DFT results

Calculations on ScAlO$_3$ (scandium orthoaluminate) (Cm) with DFT (PBE) (remark: doubtful) yield a hole mass (harmonic mean over directions) of 1.842 m_e.
With PET-OMat-S (machine-learned potential), we obtain for CsCl-type silver monofluoride (biaxial ε$_∥$ = +2%, (001) plane) an energy relative to the unstrained cell of 3.574 meV/atom and a mean in-plane stress, positive in tension of 2.113 GPa.
With PBEsol+D3(BJ), we obtain for GaBP$_2$ (P$\bar{4}$m2) (at a pressure of 15 GPa) a computed band gap of 0.00 eV.
With DFT (PBEsol), we obtain for cubic Laves phase Pt$_2$La a bulk modulus of 166 GPa.
Calculations on CsO (caesium peroxide) (Immm) (uniaxially strained by +3% along [001]) with WC yield a mean electron effective mass of 0.59 m_e.
Calculations on LiNbO3-type magnesium metastannate (uniaxially strained by -1% along [0001]) with PBE0@PBE yield a computed smallest direct gap of 4.876 eV.
Calculations on TaSi (P6$_3$/mmc) (at a pressure of 4.5 GPa) with DFT (PBE) yield a volume of 20.2 Å³/atom.
Calculations on Cu$_2$SrO$_2$ (I4$_1$/amd) (biaxial ε$_∥$ = +1%, (001) plane) with DFT (PBE) yield a lattice constant a of 5.600 Å, a lattice constant c of 9.817 Å, a density of 5.323 g/cm³, a mean distance to the nearest neighbour of 1.982 Å, a shortest distance from Cu to its first shell of neighbours of 1.866 Å and a longest distance from Cu to its first shell of neighbours of 1.866 Å. In the lab, unstrained Cu2SrO2 (I41/amd) shows a = 5.469, c = 9.826 Å (powder) and a density of 5.51 g/cm³ (single crystal, direct density measurement).